K₂Ba₄Si₂O₉ in #87 by r2SCAN => cell volume per atom 17.6 Å3/atom
Cu2WO4 in Fmm2 by HSE06 => cell volume per atom 13.3 Å3/atom; vs lab value: Cu2WO4 (P1): volume = 12.58 Å³/atom (diffraction)
PdGeSe in #29 by r²SCAN+rVV10 => cell volume per atom 18.5 Å3/atom
Cs₄Mn₃Cl₁₂ in #229 by r²SCAN+U => cell volume per atom 28.5 Å3/atom
Co₃RhN in #221 by PBE => cell volume per atom 10.8 Å3/atom
HfTaCo₂H₆ in #38 by r2SCAN => cell volume per atom 7.3 Å3/atom
LaPtH₆ in #166 by r2SCAN => cell volume per atom 9.9 Å3/atom
Ba3(CN2)2Te in P-3m1 by r2SCAN => cell volume per atom 24.9 Å3/atom
Li₂CeN₂ in #164 by PBE => cell volume per atom 12.2 Å3/atom
MnRuOCl₄ in #15 by r²SCAN+U => cell volume per atom 20.8 Å3/atom
tin sesquiselenide (Sn₂Se₃) in #63 by PBE => cell volume per atom 27.8 Å3/atom
SrCa₂Ge₂O₇ in #139 by r²SCANh => cell volume per atom 11.3 Å3/atom
yttrium hafnate (Y₂Hf₂O₇) in #40 by r2SCAN => cell volume per atom 12.9 Å3/atom
Mg₃AlN₃ in #160 by r2SCAN => cell volume per atom 11.8 Å3/atom
Mg₃OsH₆ in #8 by r2SCAN => cell volume per atom 10.1 Å3/atom
LiAlSi₂O₆ in #1 by PBE => cell volume per atom 15.5 Å3/atom; vs lab value: LiAlSi2O6 (C2/c): volume = 9.72 Å³/atom (diffraction)
CuTeSeBr in P21/c by r²SCAN+rVV10 => cell volume per atom 26.6 Å3/atom
KV₂O₄ in #12 by PBE => cell volume per atom 13.5 Å3/atom
MnNiAs in #129 by r²SCAN+rVV10 => cell volume per atom 13.8 Å3/atom
VRuRhZn in #129 by r2SCAN => cell volume per atom 13.2 Å3/atom
NaGeB₆P in #38 by r2SCAN => cell volume per atom 12.5 Å3/atom
Cs₂CoS₂ in #72 by r2SCAN => cell volume per atom 31.7 Å3/atom
Sm₂Pd₂Cd in #127 by r2SCAN => cell volume per atom 22.9 Å3/atom
CaHgIn in P63/mmc by r2SCAN => cell volume per atom 25.7 Å3/atom